First-principles data

At the LDA level, HgCoC4N4Se4 (space group I-4) shows a largest spin moment on one atom of 2.374 μB.

At the HSE06 level, BaAgPO4 (space group I-4) shows a density of 4.215 g/cm³, a mean distance to the nearest neighbour of 1.805 Å, a lattice constant a of 5.791 Å, a lattice constant c of 7.992 Å and a mean distance from the O site to its first shell of neighbours of 1.539 Å.

At the r2SCAN level, MgZn2 (space group C2/c) (+1% biaxial strain in the (001) plane) shows a density of states within about 0.2 eV of the Fermi level of 0.248 states/eV per atom.

According to PBEsol, Fe6GaSi (space group P-6m2) has a volume of 11.2 Å³ per atom.

At the PET-OMAD-S (machine-learned potential) level, CsAlSe3 (space group Cc) shows a formation energy of -0.90 eV per atom.

At the optB86b-vdW level, tetradymite-type Bi2Te2Se (space group R-3m) (+1.5% uniaxial strain along [11-20]) shows a volume of 32.8 Å³ per atom.

At the r2SCAN+SOC level, FeMn2Ni (space group P2/m) shows a density of states within about 0.2 eV of the Fermi level of 1.230 states/eV per atom, a largest spin moment on one atom of 2.790 μB and a largest orbital moment on one atom, in size of 0.055 μB.

At the WC level, TiMnPtIn (space group F-43m) (on the lattice of TiMnPtAl) shows a net magnetic moment of 0.00 μB per atom.

According to rVV10, IrCo3Ni (space group Imm2) (-1% biaxial strain in the (010) plane) has a net magnetic moment of 0.00 μB per atom.

At the mBJ level, C8O4Se2 (space group Pca21) shows a mean electron effective mass of 3.61 electron masses.

At the PBEsol level, K4AuI2Cl (space group P2/m) shows an energy relative to the P-1 order of -6.750 meV/atom.

At the SevenNet-l3i5 (machine-learned potential) level, Ni5AuIn2 (space group I4/mmm) shows a lowest optical phonon at the zone centre (negative if imaginary) of 22.05 cm⁻¹.

At the PBEsol level, ScTi2VO6 (space group R3) (R3 order with 88% unlike pairs) (remark: doubtful) shows an energy relative to the R3 order with 100% unlike pairs of 3.955 meV/atom.

According to PET-OMat-S (machine-learned potential), MgZnSi (space group P63/mmc) (remark: without LO-TO splitting) has a highest zone-center phonon frequency of 352 cm⁻¹.

At the r2SCAN level, YSc3In2N6 (space group Amm2) (-2.4% biaxial strain in the (001) plane) shows a longest distance from In to its first shell of neighbours of 2.530 Å and a strain normal to the (001) plane of 2.111 %.

According to HSE06+D3(BJ), crystalline borazine (BNH2) (at 1 GPa) (remark: without LO-TO splitting) has a highest zone-center phonon frequency of 3647 cm⁻¹. Experimentally, BNH2 (P43212) at ambient pressure has a highest zone-centre phonon of 3442 cm⁻¹ (105 K, ATR infrared spectroscopy).

At the PBE0 level, Li2ZnGeTe4 (space group I-42m) shows a calculated band gap of 1.94 eV.

According to r2SCAN, Cu4InGaAl2S8 (space group Amm2) (+2% uniaxial strain along [100], other dimensions held) has a mean distance to the nearest neighbour of 2.303 Å, a shortest distance from In to its first shell of neighbours of 2.477 Å and a longest distance from In to its first shell of neighbours of 2.482 Å.

At the TASK level, KYS2 (space group R-3m) shows a mean electron effective mass of 0.61 electron masses.

According to r2SCAN, Zr2AlC MAX phase (space group P63/mmc) has a formation energy of -0.78 eV per atom.

According to LDA, U2RuGa8 (space group P4/mmm) (+1.6% uniaxial strain along [001]) (remark: not the ground state; doubtful) has a largest spin moment on one atom of 1.027 μB, an energy relative to the unstrained cell of 1.893 meV/atom and a uniaxial stress, positive in tension of 2.062 GPa.

At the r2SCAN level, Zr2GeC MAX phase (space group P63/mmc) shows a density of 6.694 g/cm³, a mean distance to the nearest neighbour of 2.456 Å, a lattice constant a of 3.343 Å, a lattice constant c of 13.69 Å and a mean distance from the Ge site to its 12 nearest neighbours of 3.116 Å.

According to PBEsol, HgPbSSe (space group P2/m) (remark: doubtful: the cell's symmetry or starting geometry may have kept it from a lower structure) has a volume of 33.7 Å³ per atom.

At the LDA level, Ti5Ru3 (space group P4/mmm) shows a calculated band gap of 0.00 eV.